With DFT-PBEsol, we obtain for ordered TaW<sub>0.5</sub>Mo<sub>0.5</sub>P<sub>2</sub> (P3m1, no. 156) a volume per atom of 15 Å^3/atom.
With DFT-PBEsol, we obtain for NiRu<sub>3</sub>Al<sub>3</sub> (Cm, no. 8) a volume per atom of 13 Å^3/atom.
Calculations on B2 RuZr with rev-vdW-DF2 yield a volume per atom of 17 Å^3/atom. Experiment gives RuZr (Pm-3m) a volume of 17.21 Å³/atom (diffraction).
Calculations on Mg<sub>2</sub>Ni<sub>3</sub>P (R-3m, no. 166) (uniaxially strained by +1% along [0001]) with MACE-MPA-0 (machine-learned potential) yield a volume per atom of 13 Å^3/atom.
With PET-OMat-S (machine-learned potential), we obtain for TiAl<sub>2</sub> (Fm-3m, no. 225) a volume per atom of 20 Å^3/atom. Measurements on TiAl2 (Cmmm) find a volume of 16.09 Å³/atom (diffraction).
Calculations on HfSiC<sub>2</sub> (P3m1, no. 156) with DFT-PBEsol yield a volume per atom of 13 Å^3/atom.
Calculations on Be<sub>2</sub>ScN<sub>2</sub>Cl (P-6m2, no. 187) with DFT-PBE yield a volume per atom of 11 Å^3/atom.
With optB88-vdW, we obtain for Cu<sub>2</sub>NiAl (Fm-3m, no. 225) a volume per atom of 12 Å^3/atom.
Calculations on MgCo2O3 (P3m1) with DFT-PBE yield a volume per atom of 12 Å^3/atom.
Calculations on HfVO<sub>4</sub> (P-42<sub>1</sub>m, no. 113) (spins antiparallel between neighbouring (100) planes) with DFT-PBEsol yield a volume per atom of 11 Å^3/atom.
With PET-MAD-S 1.6 (machine-learned potential), we obtain for rock-salt gallium(II) telluride a volume per atom of 25 Å^3/atom. When GaTe (C2/m) is measured, the volume is 29.94 Å³/atom (diffraction).
With rev-vdW-DF2, we obtain for CsRbBiTlCl<sub>6</sub> (F-43m, no. 216) a volume per atom of 37 Å^3/atom.
With EAM (force field), we obtain for L12 Ni<sub>3</sub>Fe (Pm-3m, no. 221) (+2.4% biaxial strain parallel to (001)) a volume per atom of 11 Å^3/atom. In the lab, unstrained Ni3Fe (Pm-3m) shows a volume of 11.14 Å³/atom (diffraction).
With DFT-PBE, we obtain for ordered In<sub>0.25</sub>Ga<sub>0.5</sub>Al<sub>0.25</sub>P (Pm, no. 6) a volume per atom of 22 Å^3/atom.
Calculations on BaPbZr<sub>2</sub>O<sub>6</sub> (P4/mmm, no. 123) (uniaxially strained by -3% along [110]) with DFT-PBEsol yield a volume per atom of 14 Å^3/atom.
Calculations on silicon dioxide (SiO<sub>2</sub>) (I-4, no. 82) (+0.75% biaxial strain parallel to (110)) with Tersoff (force field) yield a volume per atom of 17 Å^3/atom. When unstrained SiO2 (P3221) is measured, the volume is 12.56 Å³/atom (diffraction).
Calculations on La<sub>2</sub>VMoN<sub>4</sub> (P-6m2, no. 187) (+2% biaxial strain parallel to (0001)) with DFT-PBE yield a volume per atom of 13 Å^3/atom.
Calculations on Y2HfZrO7 (Cm) with MACE-MPA-0 (machine-learned potential) yield a volume per atom of 14 Å^3/atom.
With PET-OMat-S (machine-learned potential), we obtain for Pb<sub>3</sub>SeTe<sub>2</sub> (P-3m1, no. 164) a volume per atom of 34 Å^3/atom.
Calculations on In<sub>3</sub>N<sub>2</sub>P (P3m1, no. 156) with PET-OMat-S (machine-learned potential) yield a volume per atom of 19 Å^3/atom.
Calculations on B20 cobalt monosilicide (-1% biaxial strain parallel to (001)) with GFN1-xTB (tight binding) yield a volume per atom of 11 Å^3/atom.
With PET-OMat-S (machine-learned potential), we obtain for ordered Ta<sub>0.5</sub>Nb<sub>0.5</sub>MoIr<sub>2</sub>Si<sub>2</sub> (Pm, no. 6) a volume per atom of 15 Å^3/atom.
With PET-OMat-S (machine-learned potential), we obtain for ZnTa2O6 (P42/mnm) a volume per atom of 12 Å^3/atom. Experiment gives ZnTa2O6 (Pbcn) a volume of 11.32 Å³/atom (diffraction).
Calculations on CaAl<sub>2</sub>HfO<sub>6</sub> (Imm2, no. 44) with DFT-PBEsol yield a volume per atom of 10 Å^3/atom.
With RPBE, we obtain for ordered GaAs<sub>0.75</sub>P<sub>0.25</sub> (Pmm2, no. 25) a volume per atom of 24 Å^3/atom.
With DFT-PBEsol, we obtain for ordered Ge<sub>0.25</sub>Si<sub>0.75</sub> (Pmc2<sub>1</sub>, no. 26) a volume per atom of 21 Å^3/atom.
Calculations on ordered PbS<sub>0.75</sub>Se<sub>0.25</sub> (R-3m, no. 166) with PET-OMAD-S (machine-learned potential) yield a volume per atom of 26 Å^3/atom.
With DFT-PBEsol, we obtain for Mg3ZnO4 (P4/mmm) (-3% uniaxial strain along [001]) a volume per atom of 9 Å^3/atom.
With DFT (r2SCAN), we obtain for AlBSb<sub>2</sub> (R3m, no. 160) a volume per atom of 24 Å^3/atom.
With PET-OMat-S (machine-learned potential), we obtain for ZrSe (P63/mmc) a volume per atom of 20 Å^3/atom.
With SevenNet-l3i5 (machine-learned potential), we obtain for SnPb<sub>2</sub>Se<sub>2</sub>Te (P-3m1, no. 164) a volume per atom of 31 Å^3/atom.
With PBE+D3, we obtain for LiH2N (I-4) a volume per atom of 8 Å^3/atom. When it is measured, the volume is 8.13 Å³/atom (diffraction).